- cubic V3Pt (Pm-3m): SevenNet-l3i5 (machine-learned potential) volume 14.1 Å³ per atom; vs measured: volume = 15.04 Å³/atom (diffraction)
- Sr3AsClBr2 (P4/mmm), +1% biaxial strain in the (001) plane, other dimensions held: HSE06 hybrid DFT electron effective mass 0.41 electron masses
- rhombohedral Ti2IrGa3 (R-3m): r2SCAN meta-GGA volume 15.2 Å³ per atom
- trigonal Pd2AuNiSn4 (P-3m1): PBEsol+DMFT largest lasting moment of a d shell in the paramagnet 0.045 μB, largest instantaneous moment of a d shell 0.957 μB, mass enhancement of the quasiparticles 1.075
- rhombohedral PbCd4S3Se2 (R3m): PBE0 calculated smallest direct gap 2.244 eV
- tetragonal Cd2NF (I4_1/amd): SevenNet-l3i5 (machine-learned potential) (remark: without LO-TO splitting) highest zone-center phonon 402 cm⁻¹
- orthorhombic SO2 (Aea2), uniaxially strained by -2% along [010]: r2SCAN+D3(BJ) volume 16.7 Å³ per atom; vs measured: unstrained SO2 (Aea2): volume = 18.45 Å³/atom (143 K, diffraction)
- tetragonal Mn2B (I4/mcm), uniaxially strained by -1.5% along [100]: BEEF-vdW calculated band gap 0.00 eV; vs measured: unstrained Mn2B (phase not stated): band gap = 0 eV (a metal, no gap)
- rhombohedral CB4Cl6O (R3m), 0.5 GPa: DFT-LDA (remark: doubtful) hole mass (harmonic mean over directions) 6.022 m_e
- tetragonal WNi7 (I4/mmm): EAM (force field) (remark: without LO-TO splitting) highest zone-center phonon 313 cm⁻¹
- trigonal Ga6Se5S (P3m1): rev-vdW-DF2 (remark: without LO-TO splitting) highest zone-center phonon 317 cm⁻¹
- ReFeGe (P63/mmc), on the lattice of MnFeGe: MGGAC density of states within about 0.2 eV of the Fermi level 0.825 states/eV per atom, spin polarisation near the Fermi level -50.14 %, largest spin moment on one atom 2.481 μB
- cubic KMnC3N3 (Fm-3m): SevenNet-0 (machine-learned potential) formation energy -0.20 eV per atom
- orthorhombic BaGaCuS3 (Cmcm): PBEsol+U (remark: doubtful: the gap is so narrow that the bands may be crossed or inverted) calculated band gap 0.05 eV
- monoclinic LiBi4Ta3O14 (C2/c): r2SCAN+D3(BJ) (remark: without LO-TO splitting) highest zone-center phonon 878 cm⁻¹
- orthorhombic C2H2N2O (Pnma): HSE06+D3(BJ) calculated band gap 5.34 eV
- Ni9AuBi2 (P4/mmm), on the lattice of Ni9AuSn2: r2SCAN meta-GGA density of states within about 0.4 eV of the Fermi level 0.839 states/eV per atom, spin polarisation near the Fermi level -32.57 %, largest spin moment on one atom 0.642 μB
- Cu2ZnGeSe4 (Aem2): TM (remark: doubtful: it includes the strain energy of another functional's geometry) energy relative to the I-42m order 0.528 meV/atom
- orthorhombic Cd3HgS4 (Amm2), under biaxial strain of -0.75% in the (010) plane: PET-OMAD-S (machine-learned potential) volume 26.0 Å³ per atom
- orthorhombic Ba2ZnO3 (Immm), uniaxially strained by -1% along [100]: DFT (PBEsol) hole mass (harmonic mean over directions) 1.479 m_e, energy relative to the unstrained cell 0.533 meV/atom, uniaxial stress, positive in tension -0.942 GPa
- monoclinic V5Te8 (C2/m): HSE06 hybrid DFT calculated band gap 0.00 eV
- TlSnSbBr6 (P312): r2SCAN meta-GGA calculated smallest direct gap 2.298 eV
- cubic Cs2LiNF6 (Fm-3m), 6 GPa: GW (G₀W₀@PBEsol) calculated smallest direct gap 5.301 eV
- Y2FeCoGe4 (C2): HSE06 hybrid DFT calculated band gap 0.00 eV
- triclinic C6Al2Cl10N2S4 (P-1): PBEsol+D3(BJ) (remark: doubtful) hole mass (harmonic mean over directions) 2.716 m_e
- monoclinic AuAg2Te2 (C2/m): r2SCAN-L (remark: doubtful: it includes the strain energy of another functional's geometry) formation energy 0.02 eV per atom
- tetragonal Cs2TeCl2Br4 (I4/mmm): HLE16 electron effective mass 1.05 electron masses
- triclinic IFCl2 (P-1): HSE06+D3(BJ) (remark: without LO-TO splitting) highest zone-center phonon 542 cm⁻¹
- Ga4SSe5 (C2/m), on the lattice of In4SSe5: r2SCAN-L density of states within about 0.2 eV of the Fermi level 0.110 states/eV per atom
- Au2GaSn2 (Cmc21): DFT (PBEsol) bulk modulus 72 GPa
- Ge4SSe3 (Pm), +1% uniaxial strain along [010]: mBJ electron effective mass 0.29 electron masses
- MoNi5 (P-62m): MACE-MPA-0 (machine-learned potential) volume 11.7 Å³ per atom